We ran r2SCAN on ordered Ba2PCl0.5Br0.5 (P2/m) and found that its total (electronic + ionic) dielectric constant is 14.1.
When RuTiAl (I4mm) is calculated with r2SCAN, the volume is 14.7 Å^3/atom.
When Mg2SiO4 (Cmc2_1) (pressure: 5 GPa) is calculated with r2SCAN+D3(BJ), the direction-averaged optical dielectric constant is 3.068 and the direction-averaged n(0) is 1.752. Experimentally, Mg2SiO4 (olivine) at ambient pressure has a refractive index of 1.651 (at 589 nm, mean index).
We ran r2SCAN on β-Cu2HgI4 (+3% uniaxial strain parallel to [001]) and found that its lowest zone-centre optic mode frequency (negative when imaginary) is 36.20 cm^-1.
When Au4SnSb (P4mm) is calculated with LDA, the volume is 19.7 Å^3/atom.
We ran BEEF-vdW on Mg6IrAg2 (P-3m1) and found that its heat of formation is -0.16 eV atom⁻¹.
We ran SevenNet-l3i5 (machine-learned potential) on YHfN (P-6m2) and found that its heat of formation is -1.00 eV atom⁻¹.
When ZrTiCo6Al4 (I4/mmm) is calculated with optB88-vdW (remark: doubtful: it includes the strain energy of another functional's geometry), the formation energy referenced to the P4/mmm phases of TiCo3Al2 and ZrCo3Al2 is 19.55 meV per atom.
We ran WC on Hf2VPt (Fm-3m) and found that its theoretical band-gap energy is 0.00 eV.
When CSi5 (I-4m2) is calculated with PBEsol (remark: metallic, and in good metals electrons carry most of the heat; the lattice part leaves out scattering by electrons, so may be too high), the lowest zone-centre optic mode frequency (negative when imaginary) is 118.8 cm^-1, the κl,avg (300 K) is 40.00 W/(m·K), the in-plane (⊥ c) lattice thermal conductivity at room temperature is 44.23 W/(m·K) and the average κL at room temperature (isotopically pure) is 41.36 W/(m·K).
When ordered MoSi0.5Ge0.5 (Cmmm) is calculated with HSE06, the theoretical band-gap energy is 0.00 eV.
We ran PET-OMat-S (machine-learned potential) on InGa3AlN5 (R3m) (+1.6% biaxial strain in the (0001) plane, other dimensions held) and found that its strain-induced change in total energy is 7.369 meV per atom and its mean in-plane stress (negative in compression) is 5.766 GPa.
We ran r2SCAN on ordered CuGa0.5Al0.5Se2 (I-4) (shear strain of +5.4% between the [110] and [001] directions) and found that its theoretical band-gap energy is 0.90 eV. In the lab, unstrained CuGa0.5Al0.5Se2 (alloy) shows a band gap of 2.21 eV (single crystal, 10 K, from A exciton series, wavelength-modulated reflectivity).
We ran HSE06 on NbIrCu4 (F-43m) (remark: doubtful: it includes the strain energy of another functional's geometry) and found that its heat of formation is -0.12 eV atom⁻¹.
When CsLiCdO2 (P3m1) is calculated with PBEsol, the θD from elastic constants is 275.8 K.
When ordered In1.5Ga0.5NAs (Cmm2) is calculated with rev-vdW-DF2, the density of states N(E) averaged over approximately EF ± 0.2 eV is 0.199 states/eV per atom.
When AlAsO4 (I41md) is calculated with HSE06 (remark: doubtful: it includes the strain energy of another functional's geometry), the total-energy difference E − E_I-4 is 52.74 meV per atom.
When Zr2AgIn (Pmm2) is calculated with HSE06, the density of states N(E) averaged over approximately EF ± 0.2 eV is 0.580 states/eV per atom and the average electron speed at the Fermi level is 4.089 10⁵ m/s.
We ran PBEsol+DMFT on HfTaNbMo3 (Cmm2) and found that its largest screened d-shell local moment in the paramagnetic phase is 0.091 Bohr magnetons, its max. instantaneous d moment is 1.763 Bohr magnetons and its quasiparticle mass enhancement 1/Z is 1.063.
We ran r2SCAN on MnVFe10 (C2/m) (remark: doubtful) and found that its density of states N(E) averaged over approximately EF ± 0.4 eV is 0.689 states/eV per atom, its spin polarization near the Fermi level is -47.72 %, its max. Γ phonon freq. (computed cell) is 319.1 cm^-1 and its max. atomic spin moment ms is 3.265 Bohr magnetons.
When PtS2Cl2 (C2/m) (+1.6% uniaxial strain parallel to [010]) is calculated with HSE06+D3, the lowest zone-centre optic mode frequency (negative when imaginary) is 100.0 cm^-1.
We ran r2SCAN+rVV10 on CdZn2Te3 (Cmc2_1) and found that its electron band mass is 0.11 m_0.
We ran rVV10 on PdSe2 (P2_1/c) ((001) biaxial strain, ε∥ = +2%, ε⊥ = 0) (remark: without LO-TO splitting) and found that its highest optical phonon frequency at Γ is 229 cm^-1. Experiment gives unstrained PdSe2 (orthorhombic puckered pentagonal layered, Pbca) a highest zone-centre phonon of 271.5 cm⁻¹ (300 K, Raman).
When CdHg2SeTe2 (P3m1) is calculated with PBEsol, the c44 is 11.88 GPa, the Poisson's ratio from the Hill-averaged bulk and shear moduli is 0.358, the longitudinal wave velocity of the polycrystalline aggregate is 2.936 km s⁻¹, the shear sound speed (polycrystalline) is 1.379 km s⁻¹ and the θD from elastic constants is 144.9 K.
When Ba2BeN2 (I4/mmm) (-0.75% uniaxial strain along [100]) is calculated with PBEsol+D3(BJ), the volume is 19.1 Å^3/atom.
When MgBeSe2 (P-4m2) is calculated with SOGGA, the volume is 21.1 Å^3/atom.
We ran PET-OMat-S (machine-learned potential) on VRuPt2 (P4/mmm) and found that its heat of formation is -0.38 eV atom⁻¹.
When MgCd2Zn4O7 (Cm) ((001) biaxial strain, ε∥ = +1%, ε⊥ = 0) is calculated with HSE06, the lowest zone-centre optic mode frequency (negative when imaginary) is 50.63 cm^-1.
When Zn2HgSeTe2 (Cm) is calculated with Stillinger-Weber (force field), the bulk modulus B0 is 58 GPa.
We ran HSE06 on SbTe5 (P2/m) ((001) plane strained biaxially by +2%) and found that its strain-induced change in total energy is 3.146 meV per atom and its mean in-plane stress (negative in compression) is 0.810 GPa.
When Sr2Li2CoO2S2 (I4/mmm) (+1.5% strain along [001], no Poisson relaxation) is calculated with HSE06, the max. atomic spin moment ms is 2.430 Bohr magnetons.
When SrTiO3 (P2_1/m) (+3% uniaxial strain parallel to [001]) is calculated with PBEsol, the volume is 16.3 Å^3/atom. Measurements on unstrained SrTiO3 (Pm-3m) find a volume of 11.85 Å³/atom (diffraction).